First-principles data

We ran WC on Ti2TaSi6 (C222, No. 21) and found that its mean atomic volume is 14.1 A^3/atom.
When Mo3Ta2NbC6 (P-3m1) is calculated with DFT-PBEsol, the mean atomic volume is 10.6 A^3/atom.
When NaCaBi (F-43m, No. 216) is calculated with DFT-r2SCAN, the mean atomic volume is 34.9 A^3/atom.
In the lab, SrAl2O4 (P21) shows a volume of 13.71 Å³/atom (diffraction). When SrAl2O4 (C2) is calculated with MACE-MPA-0 (machine-learned potential), the mean atomic volume is 14.3 A^3/atom.
When In3AlSbAs3 (Cm, No. 8) is calculated with PET-OMat-S (machine-learned potential), the mean atomic volume is 29.6 A^3/atom.
When In3GaP3As (Amm2, No. 38) is calculated with DFT (LDA), the mean atomic volume is 24.2 A^3/atom.
We ran DFT (LDA) on Ge5Si2C (Cmm2, No. 35) and found that its mean atomic volume is 18.1 A^3/atom.
We ran BEEF-vdW on ScSb2S4Br (C2/m, No. 12) and found that its mean atomic volume is 25.9 A^3/atom.